DFT results

tungsten tantalum silicide W3TaSi8 in #10
functional: PET-OMAD-S (machine-learned potential)
remark: without LO-TO splitting
highest phonon wavenumber at q = 0 (without LO–TO splitting): 405 cm-1

hexagonal Co2Ge in P63/mmc, at 10 GPa
functional: DFT (r2SCAN)
mean atomic volume: 10.7 Å³ per atom

cubic lanthanum ferrite, under 7.5 GPa pressure
functional: PBEsol+U
remark: doubtful
mean atomic volume: 11.4 Å³ per atom
measured: LaFeO3 (Pnma) at ambient pressure: volume = 12.14 Å³/atom (275 K, diffraction)

W3Mo3B2P2 in #38, (001) plane strained biaxially by -1%
functional: DFT-PBE
theoretical Eg: 0.00 eV

cubic sodium tungstate, (001) plane strained biaxially by +1.6%
functional: DFT-PBE
mean atomic volume: 14.4 Å³ per atom
measured: unstrained Na2WO4 (Fd-3m): volume = 13.59 Å³/atom (298 K, diffraction)

Ti3SiO8 in #12, in the Sn3SiO8 lattice
functional: mBJ
mh* (harmonic average over directions): 2.541 m₀

intermetallic ZnAuAg2 in #25
functional: optB88-vdW
ΔEf: -0.10 eV/atom

MgZnGe2Sb4 in #82
functional: DFT-PBEsol
cell length a: 6.234 Å
unit-cell parameter c: 12.21 Å
mass density: 5.052 g/cm³
⟨dNN⟩: 2.662 Å

CoAu3Cu2Sn6 in P-3m1
functional: DFT-PBEsol
N(E) within ~0.4 eV of EF: 0.444 states/eV per atom

mikasaite (Fe2S3O12), (0001) plane strained biaxially by +1%
functional: DFT-PBEsol
mean atomic volume: 13.2 Å³ per atom
measured: unstrained Fe2S3O12 (R-3): volume = 12.77 Å³/atom (diffraction)

CoPt3GeSi3 in #6
functional: DFT-PBE
shortest Ge–neighbor distance in the first coordination shell: 2.439 Å
distance from germanium to the furthest atom in its first coordination sphere: 2.677 Å

RuAl in P213
functional: MS2
mean atomic volume: 13.7 Å³ per atom
measured: RuAl (Pm-3m): volume = 13.39 Å³/atom (diffraction)

intermetallic NiRu in #166, (0001) plane strained biaxially by +2.4%
functional: DFT-PBE
N(E) within ~0.2 eV of EF: 1.569 states/eV per atom
mean Fermi velocity ⟨vF⟩: 2.944 10⁵ m/s
strain energy Es: 23.46 meV/atom
⟨σ∥⟩ (tension positive): 11.76 GPa

zinc cadmium telluride ZnCdTe2 in #115, in the ZnHgTe2 lattice
functional: DFT-PBEsol
theoretical Eg: 0.83 eV

rhombohedral germanium selenide in #160
functional: PET-OMAD-S (machine-learned potential)
mean atomic volume: 22.0 Å³ per atom
measured: GeSe (Pnma): volume = 22.91 Å³/atom (diffraction)

MgZn2SeTe2 in Cm
functional: DFT-PBEsol
bulk elastic modulus: 47 GPa

SnZr2CGe2 in I-4m2, -1.5% biaxial strain in the (001) plane
functional: LAK
remark: doubtful
strain energy Es: 2.749 meV/atom

Ga4PAs3 in #156
functional: GFN1-xTB (tight binding)
mean atomic volume: 23.6 Å³ per atom

zirconium germanate (ZrGeO4) in #65
functional: DFT-PBE
isotropic aggregate VS: 4.313 km/s
Debye temperature (elastic): 634.4 K

Zn4SSe2Te in #156
functional: PBEsol+D3(BJ)
remark: without LO-TO splitting
highest phonon wavenumber at q = 0 (without LO–TO splitting): 330 cm-1

hafnium titanium nitride Hf2Ti3N5 in #166, (0001) plane strained biaxially by -1%
functional: CHGNet 0.3.0 (machine-learned potential)
strain energy Es: 1.567 meV/atom
⟨σ∥⟩ (tension positive): -2.426 GPa

Ge4S2SeTe in #6, (001) biaxial strain, ε∥ = +2%, ε⊥ = 0
functional: PBE0@PBE
theoretical Eg: 1.88 eV

titanium vanadium niobium oxide TiV2NbO8 in #47, -0.8% axial strain in the [100] direction
functional: SevenNet-l3i5 (machine-learned potential)
mean atomic volume: 11.0 Å³ per atom

nickel cadmium telluride Ni3Cd3Te4 in #6, (010) plane strained biaxially by -2.4%
functional: PET-OMat-S (machine-learned potential)
mean atomic volume: 23.2 Å³ per atom

potassium tin arsenide K5SnAs3 in #14
functional: DFT-PBEsol
effective mass of electrons: 0.13 m₀

indium germanate (In2Ge2O7) in #227, under 1.5 GPa pressure
functional: DFT-PBEsol
mean atomic volume: 10.5 Å³ per atom
measured: In2Ge2O7 (C2/m) at ambient pressure: volume = 12.73 Å³/atom (300 K, diffraction)

Mg4GeSiO8 in C2/m
functional: MACE-MPA-0 (machine-learned potential)
modulus of rigidity (Hill average): 78.54 GPa
E_Hill: 199.8 GPa
Hill-averaged Poisson ratio: 0.272
longitudinal sound velocity vl (polycrystalline): 8.193 km/s
isotropic aggregate VS: 4.587 km/s
Debye temperature (elastic): 697.4 K

defect chalcopyrite HgGa2Se4 in I-4
functional: WC
effective mass of electrons: 0.11 m₀

iron(II) sulfide (FeS) in #129, (001) plane strained biaxially by +1.6%
functional: PBE+D3(BJ)
mean atomic volume: 15.7 Å³ per atom
measured: unstrained FeS (P4/nmm): volume = 16.98 Å³/atom (diffraction)

3C-silicon carbide in #216, under 6 GPa pressure
functional: DFT-PBE
cell length a: 4.340 Å
mass density: 3.257 g/cm³
⟨dNN⟩: 1.879 Å
shortest Si–neighbor distance in the first coordination shell: 1.879 Å
distance from silicon to the furthest atom in its first coordination sphere: 1.879 Å
ΔV/V0: -2.646 %
measured: SiC (3C, F-43m) at ambient pressure: density = 3.21 g/cm³; SiC (β (cubic), F-43m) at ambient pressure: a = 4.349 Å

scandium indium nitride Sc7InN8 in #12, (010) plane strained biaxially by +0.5%
functional: PET-MAD-S 1.6 (machine-learned potential)
strain energy Es: 0.815 meV/atom
⟨σ∥⟩ (tension positive): 2.217 GPa

CaMgNH in #109, (100) biaxial strain, ε∥ = +1.5%, ε⊥ = 0
functional: r²SCAN0
theoretical minimum direct band gap: 3.733 eV